DFT results

Crystal	Space group	measured	Method	Volume [A^3/atom]
WCl3	R-3	-	r2SCAN+U	26
LuB2C4	Cmmm	-	r²SCAN	10
CsCl-type rhodium aluminide	-	-	GGA-PBE	14
Rh₄SbTe₇	R3	-	optB86b-vdW	23
LiPbF₃	P6₃	-	r2SCAN+rVV10	12
RbLuMgSe3	Cmcm	-	r2SCAN+rVV10	28
MoTeI	F4̄3m	-	rev-vdW-DF2	27
ScNiB₂	Pnma	-	GGA-PBE	10
NaMnVO₄	Cmcm	NaMnVO4 (Pnma): volume 12.49 Å³/atom (293 K, diffraction)	r2SCAN+U	13
CoSbTe	P213	-	r²SCAN	20
perovskite KCuF3	I4/mcm	volume 13.48 Å³/atom (diffraction)	r2SCAN+rVV10	13
sodium trifluoromanganate	Fdd2	NaMnF3 (Pnma): volume 12.76 Å³/atom (diffraction)	r2SCAN+U	14
RhSiI	P4/nmm	-	optB86b-vdW	28
MgCo₂Cl₆	Pnnm	-	r2SCAN+U+rVV10	20
SrLaReC₂	Pnma	-	GGA-PBE	20
Na₂PdF₄	P2₁/c	-	r²SCAN	13
KBaCu₂S₄	Amm2	-	r²SCAN	25
RbI	P63/mmc	RbI (Fm-3m): volume 49.21 Å³/atom (diffraction)	rev-vdW-DF2	61
RbCuRu₂O₆	Cmcm	-	r2SCAN+rVV10	15
Cs2SbAs2	Fmmm	-	r²SCAN	44
Sr₂BeCrN₄	Cmc2₁	-	GGA-PBEsol	13
pyrochlore LHO	-	-	HSE	14
K₂RuTaO₆	P4/mmm	-	r²SCAN	12
TlMnFeS₃	Ama2	-	r²SCAN	24
manganese fluorotitanate	R3̄	-	GGA-PBE	16
YHfO2N	Cm	-	r²SCAN	13
V₂Rh₃Ir₃	R3̄m	-	r²SCAN	14
copper monoiodide	P3m1	CuI (F-43m): volume 27.74 Å³/atom (diffraction)	r2SCAN+rVV10	26
Cs₃CoO₃(O₂)	C2/m	-	r2SCAN+U	22
K₂LiIrO₆	Fm3̄m	-	r²SCAN	13
Cu2MgTiS4	Pmn21	-	r²SCAN	20
Li₃AgGe	R3m	-	r2SCAN+rVV10	15